Calculated properties

LaAlN2 in P21/c by HSEsol → total (electronic + ionic) dielectric constant 34
RbLuF$_4$ in P2$_1$/c, no. 14 by r²SCAN → total (electronic + ionic) dielectric constant 7
HgZnSi$_2$As$_4$ in I-4, no. 82 by HSEsol → total (electronic + ionic) dielectric constant 14
Ti$_3$Sn$_7$O$_{20}$ in Cmmm, no. 65 by r²SCAN → total (electronic + ionic) dielectric constant 22
MnTiO4 in Cmmm by r2SCAN, with HSE06's ε∞ → total (electronic + ionic) dielectric constant 67
NiTa2O6 in Pbcn by r2SCAN+U, with HSE06's ε∞ → total (electronic + ionic) dielectric constant 38 [experiment: NiTa2O6 (P42/mnm): static permittivity = 25 (ceramic, at microwave frequencies)]
TiO$_2$ in Pbcn, no. 60 by HSE → total (electronic + ionic) dielectric constant 272 [experiment: TiO2 (phase not stated): static permittivity = 90 (ceramic, 293 K)]
BaPb4O5 in P4/n by HSEsol → total (electronic + ionic) dielectric constant 14
La$_2$ZnTiO$_6$ in P2$_1$/c, no. 14 by HSE → total (electronic + ionic) dielectric constant 37 [experiment: static permittivity = 28.3 (ceramic, microwave, sol-gel)]
LiCaCuSiS4 in P21/c by r²SCAN → total (electronic + ionic) dielectric constant 11
AgPN$_2$ in I-42d, no. 122 by HSE → total (electronic + ionic) dielectric constant 11
MgWO$_4$ in P-1, no. 2 by r²SCAN → total (electronic + ionic) dielectric constant 5 [experiment: MgWO4 (P2/c): static permittivity = 18 (298 K, component eps11, 5-500 kHz)]
KGaO2 in Pna21 by r²SCAN → total (electronic + ionic) dielectric constant 8
CrTaO$_4$ in P-42$_1$m, no. 113 by PBEsol+U → total (electronic + ionic) dielectric constant 26 [experiment: CrTaO4 (P42/mnm): static permittivity = 9.7 (ceramic, at 4 GHz)]
LuY(BO$_3$)$_2$ in R-3, no. 148 by r2SCAN0 → total (electronic + ionic) dielectric constant 11
KBaTiTaO$_6$ in R3m, no. 160 by r²SCAN → total (electronic + ionic) dielectric constant 72
Bi$_3$Fe$_2$GaO$_9$ in Cc, no. 9 by r2SCAN+U, with HSE06's ε∞ → total (electronic + ionic) dielectric constant 41
AlSb by HSEsol → total (electronic + ionic) dielectric constant 11 [experiment: static permittivity = 12.04]
LaGdCuTiO$_6$ in P1, no. 1 by r2SCAN+U, with HSE06's ε∞ → total (electronic + ionic) dielectric constant 62
Sr3Sc2Si3O12 in Ia-3d by r2SCAN0 → total (electronic + ionic) dielectric constant 10
LiNbO$_3$ in R3, no. 146 by HSE → total (electronic + ionic) dielectric constant 62 [experiment: LiNbO3 (R3c): static permittivity = 28 (single crystal, along polar axis)]
Rb$_2$ZrAs$_2$ in Ibam, no. 72 by r2SCAN+rVV10 → total (electronic + ionic) dielectric constant 12
Pb$_4$MgSeS$_4$ in I4/m, no. 87 by r²SCAN → total (electronic + ionic) dielectric constant 141
Li$_2$CaSnGeTe$_4$ in Cm, no. 8 by r2SCANh → total (electronic + ionic) dielectric constant 56
α-Na$_2$Si$_2$O$_5$ by r²SCAN → total (electronic + ionic) dielectric constant 5
BSO$_4$F in P3, no. 143 by r²SCAN → total (electronic + ionic) dielectric constant 4
Na4MgFe3(PO4)4 in P-1 by r2SCAN+U, with HSE06's ε∞ → total (electronic + ionic) dielectric constant 12
CaCd$_2$(O$_2$)$_3$ in Pbca, no. 61 by r2SCAN0 → total (electronic + ionic) dielectric constant 9
MgGa(CN2)N in P3m1 by r2SCANh → total (electronic + ionic) dielectric constant 8
SmAcBe$_2$O$_5$ in C2, no. 5 by r²SCAN → total (electronic + ionic) dielectric constant 33
LiNbO$_2$F$_2$ in P2$_1$, no. 4 by r2SCANh → total (electronic + ionic) dielectric constant 35
NaNbO3 in Pc by GGA-PBEsol → total (electronic + ionic) dielectric constant 73 [experiment: NaNbO3 (perovskite, Pbcm): static permittivity = 350]